Simulation summary

| Crystal | Space group | Case | expt. | Theory | Remark | Result |
|---|---|---|---|---|---|---|
| PbZrSrBaO₆ | No. 216 | - | - | DFT (PBEsol) | - | formation enthalpy -2.59 eV/atom |
| CuCo2GaO4 | C2/m | +0.8% biaxial strain in the (100) plane | - | DFT (LDA) | - | atomic volume 9.8 A^3/atom |
| MgCdZn2S4 | P3m1 | +1.5% uniaxial strain along [11-20] | - | DFT (PBE) | - | lattice parameter a 3.967 angstrom; cell parameter along the c axis 13.02 angstrom; calculated density 3.665 g cm⁻³; average nearest-neighbor distance 2.397 angstrom; minimum first-shell distance around Zn 2.346 angstrom; longest Zn–neighbour distance in the first coordination sphere 2.419 angstrom |
| lanthanum titanium aluminum oxide (LaTiAl₂O₆) | No. 155 | - | - | hybrid DFT (HSE06) | - | calculated bandgap 0.00 eV |
| copper indium gallium oxide (Cu₂InGaO₄) | No. 12 | - | - | DFT (PBEsol) | - | bulk elastic modulus 149 GPa |
| Au₂Se₂Te | - | 2D slab | - | DFT (LDA) | doubtful | N(E) within ~0.2 eV of EF 0.567 states/eV per atom |
| SiO₂ (silicon dioxide) | No. 15 | -0.8% isotropic strain within the (010) plane | - | AM05 | - | E(ε) − E(0) 0.942 meV/atom; mean in-plane stress σ∥ (positive = tensile) -0.657 GPa |
| ZrNi₄Zn intermetallic | No. 216 | - | a = 6.792 Å (powder, X-ray diffraction) | DFT (PBEsol) | - | lattice parameter a 6.685 angstrom; calculated density 8.701 g cm⁻³; average nearest-neighbor distance 2.489 angstrom |